First-principles data

Compound & Space group & System & Functional & Remark & Average volume per atom [Å³/atom] & experimental value \\
\hline
Sr2IrGe & Amm2 & - & r2SCAN & - & 28.1 & - \\
NbMo$_2$Si$_2$ & P4/mbm, No. 127 & - & HSE06 & - & 14.6 & - \\
Ag$_3$Zn$_2$Mg$_3$ & P$\bar{6}$2m, No. 189 & - & SevenNet-0 (machine-learned potential) & - & 18.4 & - \\
GaAlInP$_3$ & Cc, No. 9 & - & PBEsol & - & 21.8 & - \\
InMgI$_2$Cl & P4/mmm, No. 123 & - & HSE06 & - & 33.3 & - \\
Ruddlesden-Popper PbBa$_2$O$_4$ & I4/mmm, No. 139 & - & rev-vdW-DF2 & - & 18.2 & volume = 17.53 Å³/atom (diffraction) \\
Cd5S4Se & R3m & - & SevenNet-l3i5 (machine-learned potential) & - & 26.9 & - \\
Gd2ScInO & P4/mmm & - & BEEF-vdW & not the ground state & 21.6 & - \\
In$_2$AlGaPAs$_3$ & Pmm2, No. 25 & - & r2SCAN & - & 24.8 & - \\
PtPdAgIn & Cmm2 & - & PBEsol & - & 16.3 & - \\
HgSnS$_2$ & C2, No. 5 & - & r2SCAN & doubtful: it relaxed to a cell whose proportions differ from the given one's by over 8% & 25.4 & - \\
HgCd$_4$S$_4$Te & Imm2, No. 44 & +1% biaxial strain in the (001) plane & PET-OMat-S (machine-learned potential) & - & 28.3 & - \\
AgAlSe2 & R-3m & - & r2SCAN & - & 23.1 & AgAlSe2 (I-42d): volume = 23.83 Å³/atom (diffraction) \\
HfScB$_4$ & Immm, No. 71 & - & HSE06 & - & 9.9 & - \\
Zn$_3$HgMg$_2$Se$_6$ & P3m1, No. 156 & - & r2SCAN+rVV10 & - & 24.6 & - \\
GaInN$_2$ & P3m1, No. 156 & -3% uniaxial strain along [0001] & r2SCAN & - & 13.3 & - \\
In$_2$HgCu$_2$S$_5$ & Cm, No. 8 & - & PET-OMAD-S (machine-learned potential) & - & 21.6 & - \\
Ra$_4$Ba$_2$As$_3$I$_3$ & P$\bar{1}$, No. 2 & - & PBEsol & - & 42.7 & - \\
TlLi$_3$ & Fm$\bar{3}$m, No. 225 & at 4.5 GPa & PET-OMAD-S (machine-learned potential) & - & 15.6 & TlLi3 (Fm-3m) at ambient pressure: volume = 18.55 Å³/atom (diffraction) \\
CuAgB2S2Se2 & C2 & +0.8% biaxial strain in the (010) plane & PBEsol & - & 16.2 & - \\
TiZrO$_4$ & C2, No. 5 & - & r2SCAN & - & 12.9 & - \\
ZnAuAgSiSe$_4$ & I$\bar{4}$, No. 82 & - & r2SCAN & - & 24.0 & - \\
GaInAsSb & P3m1, No. 156 & - & PBEsol & - & 28.5 & - \\
Cu$_2$LaSrSb$_2$ & P$\bar{3}$m1, No. 164 & - & r2SCAN & - & 25.5 & - \\
PtCa$_3$Sr & Pm$\bar{3}$m, No. 221 & - & LDA & - & 34.5 & - \\
VRbOBrCl$_3$ & P1, No. 1 & - & PET-OMat-S (machine-learned potential) & doubtful: it relaxed to a cell whose proportions differ from the given one's by over 8% & 31.7 & - \\
NaK2I3 & I4/mmm & - & r2SCAN & - & 41.2 & - \\
VMnGa & I4mm & +1.5% uniaxial strain along [001] & LDA & - & 12.0 & - \\
AlTaNb$_6$ & Cmmm, No. 65 & - & r2SCAN & - & 17.7 & - \\
CuAuCo & P3m1, No. 156 & - & MACE-MPA-0 (machine-learned potential) & - & 14.0 & - \\
CdMg$_2$O$_3$ & P$\bar{3}$m1, No. 164 & at 4 GPa & PBEsol & - & 10.3 & - \\
MgNaAsO$_4$ & I$\bar{4}$, No. 82 & - & PBEsol & - & 15.4 & - \\